According to PET-OMAD-S+D3(BJ) (machine-learned potential), Bi₄Sb₂Te₉ (No. 12) has a formation enthalpy of -0.19 eV atom⁻¹.
According to PBE+D3(BJ), arsenic triselenide (No. 12) has a formation enthalpy of -0.13 eV atom⁻¹. As measured, As2Se3 (P21/c) has a formation enthalpy of -85.9 kJ/mol (at 298 K, by fluorine combustion calorimetry).
According to PET-MAD-S 1.6+D3(BJ) (machine-learned potential), Mo₃S₄Se₂ (No. 8) has a formation enthalpy of -0.96 eV atom⁻¹.
At the r²SCAN+rVV10 level, zinc germanium nitride (No. 160) shows a formation enthalpy of -0.19 eV atom⁻¹.
At the DFT (PBEsol) level, MoSi2-type CuHf₂ (No. 139) shows a formation enthalpy of -0.16 eV atom⁻¹.
According to DFT (PBEsol), CrPtTe₂ (No. 164) has a formation enthalpy of -0.04 eV atom⁻¹.
According to DFT (r2SCAN), BiSeTh (No. 129) has a formation enthalpy of -1.28 eV atom⁻¹.
According to MACE-MPA-0 (machine-learned potential), NbO₉Se₃Ta₅ (No. 157) (remark: doubtful: it includes the strain energy of another functional's geometry) has a formation enthalpy of -1.91 eV atom⁻¹.
According to r²SCAN+D4, Al₃InN₄ (No. 156) (remark: doubtful: it includes the strain energy of another functional's geometry) has a formation enthalpy of -1.25 eV atom⁻¹.
At the PBEsol+D3(BJ) level, AlGa₂In₃Se₆ (No. 8) (remark: doubtful: it relaxed to a cell whose proportions differ from the given one's by over 8%) shows a formation enthalpy of -0.51 eV atom⁻¹.
According to MACE-MPA-0 (machine-learned potential), InSn₃ (No. 139) (remark: doubtful: it relaxed to a cell whose proportions differ from the given one's by over 8%) has a formation enthalpy of 0.03 eV atom⁻¹.
According to DFT (PBE), BaPSe₃ (No. 14) has a formation enthalpy of -1.03 eV atom⁻¹.